Calculated properties

Task: estimate the GGA-PBEsol result for HfTiAl in P63/mmc (remark: without LO-TO splitting).
Answer: ω_max(Γ) 320 cm-1

Q: What does LAK give for Sb2Sn2Te5 in P-3m1, no. 164?
A: The theoretical E_gap is 0.25 eV.

Task: estimate the r²SCAN result for C3Ge2Pb5 in P3m1, no. 156.
Answer: D_calc 8.533 g/cc, mean nearest-neighbor separation 2.393 Å, unit-cell edge length a 4.000 Å and lattice parameter c 17.09 Å

Q: What does MACE-MPA-0 (machine-learned potential) give for the cobalt nickel germanide CoNi5Ge3 in Amm2, no. 38 (remark: without LO-TO splitting)?
A: The ω_max(Γ) is 275 cm-1.

Task: estimate the r²SCAN result for the hafnium gallium germanide Hf6Ga2Ge in P4/mmm, no. 123.
Answer: average DOS within approximately ±0.2 eV of the Fermi level 0.973 states/eV per atom

Task: estimate the r²SCAN result for Cu2HfPdSc2Zn3 in Amm2, no. 38 (+1.5% biaxial strain in the (001) plane).
Answer: theoretical E_gap 0.00 eV

Q: What does LDA (VWN) give for Ta2Nb5 intermetallic in I4/mmm, no. 139?
A: The theoretical E_gap is 0.00 eV.

Q: What does PET-OMat-S (machine-learned potential) give for antifluorite magnesium plumbide (remark: without LO-TO splitting)?
A: The ω_max(Γ) is 194 cm-1.

Task: estimate the r²SCAN result for the sodium barium arsenide Na4BaAs2 in R-3m, no. 166 (+3% biaxial strain in the (10-10) plane).
Answer: m_h* (harmonic average over directions) 0.358 m_0, E(ε) − E(0) 8.577 meV atom⁻¹ and mean biaxial stress (tension positive) 1.577 GPa

Q: What does r²SCAN give for GePb2Te4Zn in Cmmm, no. 65?
A: The atomic volume is 30.9 A^3/atom.

In experiments on unstrained V5S4 (I4/m), the volume is 14.47 Å³/atom (diffraction).
Task: estimate the r²SCAN result for the vanadium sulfide V5S4 in I4/m, no. 87 (+1.2% biaxial strain in the (100) plane).
Answer: atomic volume 14.2 A^3/atom

Q: What does HSE03 give for HfTi5Sn4 in P4/m?
A: The theoretical E_gap is 0.00 eV.